Simulation summary

compound  space group  case  theory  remark  result  measured
O6SnSrTi2  No. 38  -  DFT (PBEsol)  -  cell volume per atom 12.1 Å3/atom  -
AlNZr2 MAX phase  -  +2.4% biaxial strain in the (0001) plane  TPSS  -  N(E) within ~0.2 eV of EF 0.392 states/eV per atom  -
ScAlO3 (scandium orthoaluminate)  No. 161  -  DFT (PBEsol)  -  theoretical VBM–CBM gap 4.70 eV  -
27R-carborundum  No. 160  -  MEAM (force field)  -  cell volume per atom 10.4 Å3/atom  volume 10.34 Å³/atom (27-layer polytype, diffraction)
FeMoP2  No. 164  -  MACE-MPA-0 (machine-learned potential)  -  second-order elastic constant C44 190.0 GPa; Poisson's ratio from the Hill-averaged bulk and shear moduli 0.299; longitudinal sound speed in the polycrystalline material 7.155 km s⁻¹; transverse elastic wave velocity in the polycrystal 3.834 km s⁻¹; Debye temperature from elastic constants 544.5 K  -
rutile GeO2  P42/mnm  at 6 GPa  DFT-LDA  -  theoretical direct band gap 1.798 eV  GeO2 (rutile, P42/mnm) at ambient pressure: optical gap 5.35 eV (direct-allowed transition)
hexagonal cadmium(II) telluride  -  +1% biaxial strain in the (0001) plane  Stillinger-Weber (force field)  -  softest optical mode frequency at q = 0 (negative if unstable) 47.55 cm⁻¹  -
ordered Mg0.6Zn0.4O  No. 139  -  revPBE  -  theoretical direct band gap 3.225 eV  -
LuSi2TaO8  I-4  -  DFT (PBEsol)  -  hole effective mass (harmonic mean over directions) 1.523 m₀  -
Ca2F6Sr  No. 139  -1% biaxial strain in the (001) plane  DFT-LDA  -  cell volume per atom 13.2 Å3/atom  -
beta-plumbic oxide  -  -  r2SCAN meta-GGA  -  softest optical mode frequency at q = 0 (negative if unstable) 43.28 cm⁻¹  -
CuAu-ordered Ga0.5Al0.5As  No. 115  -  GW (G₀W₀@PBE)  -  theoretical direct band gap 1.931 eV  -
Co3Cu3Sn2  No. 160  on the lattice of Co3Au3Sn2  DFT-LDA  -  net magnetization 0.46 μ_B/atom  -
CaPt5  No. 191  +2% biaxial strain in the (11-20) plane  PW91  -  N(E) within ~0.2 eV of EF 0.616 states/eV per atom  -
AuInSb2  No. 156  -  DFT (PBEsol)  without LO-TO splitting  top zone-centre optical mode 172 cm⁻¹  -
zinc-blende Si0.5Ge0.5  -  -  DFT-LDA  -  cell volume per atom 20.6 Å3/atom  -